DFT results

ordered Na0.5Li0.5TaO3 in R3, #146 | HSE06@PBE | calculated band gap 6.46 eV
Al5InP6 in P31m, #157 | PBE | calculated band gap 1.87 eV
ordered Sn0.5Ge0.5N(010) slab in Ima2, #46, 11.5 Å film | HSE06+D3(BJ) | calculated band gap 1.24 eV
GaAl5Sb2As4 in Pmm2 | HSE06@PBE | calculated band gap 1.61 eV
Ge (germanium) in C2/m, #12 | r2SCAN | calculated band gap 0.00 eV
ordered Na0.5Li0.5NbBr6 in Pc, #7, sheet, 2 layers | r2SCAN+rVV10 | calculated band gap 1.64 eV
In3Al2GaN6(010) slab in Cm, #8, 5.0 Å film | r2SCAN | calculated band gap 0.82 eV
SiGeN2O in P21, (100) surface, 14.3 Å film | r2SCAN | calculated band gap 3.61 eV
ordered Sc0.8Al0.2N in Immm, #71 | HSE03 | calculated band gap 1.05 eV
Rb2AgSbI6 in P4/mmm, #123 | LAK | calculated band gap 0.00 eV
ordered Al0.5In0.5GaZnO4 in C2/m, #12 | PBE+U | calculated band gap 2.15 eV
Sc3Sb3SeS2Te6, sheet | HSE06 | calculated band gap 1.13 eV
ordered In0.5Ga0.5P(100) slab in Pmn21, #31, 6.0 Å film | PBEsol | calculated band gap 1.09 eV [experiment: bulk In0.5Ga0.5P (alloy, F-43m): band gap = 1.85 eV (direct)]
Sc2AlN3(001) slab in C2/m, #12, 5.9 Å film | PBE | calculated band gap 1.74 eV
ordered Mg0.5Zn0.5O in P3m1, #156 | PBE+D3 | calculated band gap 1.80 eV [experiment: Mg0.5Zn0.5O (alloy): band gap = 4.5 eV (film)]
tetragonal calcium titanium trioxide perovskite | PBEsol | calculated band gap 2.37 eV [experiment: CaTiO3 (orthorhombic perovskite, Pnma): band gap = 3.62 eV (powder, 300 K, UV-vis diffuse reflectance)]